| Crystal | Space group | System | Functional | Remark | Result | lab value |
|---|---|---|---|---|---|---|
| Fe1 Li2 O2 | #164 | - | PBEsol | - | lattice constant a 3.070 Å; lattice constant c 5.224 Å; density 3.962 g/cm³; mean distance to the nearest neighbour 1.938 Å; mean distance from Fe to its 6 nearest neighbours 2.178 Å | - |
| Mo1 Se1 Te1 | #187 | - | r2SCAN | doubtful: it includes the strain energy of another functional's geometry | formation energy -0.49 eV/atom | - |
| Ge2 Ni1 Pd1 | #26 | - | PBE | doubtful: it includes the strain energy of another functional's geometry | formation energy -0.34 eV/atom | - |
| WMoSe2S2 | P3m1 | 4 + 4 superlattice | GFN1-xTB (tight binding) | - | hole mass (harmonic mean over directions) 0.931 m_e | - |
| Ag2 Al1 In1 Te4 | #17 | superlattice with a 2 + 2 repeat | r2SCAN | - | volume 32.4 Å³/atom | - |
| Ga1 In1 S1 Te1 | - | sheet, bilayer, parallel stacking, S over Ga | LDA | doubtful | ionization potential 4.99 eV | - |
| C11b tungsten silicide | - | - | r²SCAN+D3(BJ) | - | volume 13.2 Å³/atom | volume = 13.48 Å³/atom (diffraction) |
| Al4 As1 Bi2 Sb1 | #115 | superlattice with a 3 + 3 repeat | PBEsol | - | density 5.204 g/cm³; mean distance to the nearest neighbour 2.630 Å; lattice constant a 4.348 Å; lattice constant c 36.59 Å; mean distance from Sb to its 4 nearest neighbours 2.668 Å; mean distance from As to its 4 nearest neighbours 2.539 Å | - |
| C2 Hf3 N2 Zr3 | #155 | superlattice with a 1 + 1 repeat | LDA | - | density of states within about 0.4 eV of the Fermi level 0.583 states/eV per atom | - |
| ScTaO4 (scandium orthotantalate) | #65 | - | WC | doubtful: it includes the strain energy of another functional's geometry | formation energy -3.20 eV/atom | - |
| wolframite-type scandium orthoniobate | #13 | - | LDA | - | formation energy -3.50 eV/atom | - |
| Ge2 Ni2 Pt1 Ru1 Si2 | #1 | superlattice with a 2 + 2 repeat | revPBE | - | volume 14.6 Å³/atom | - |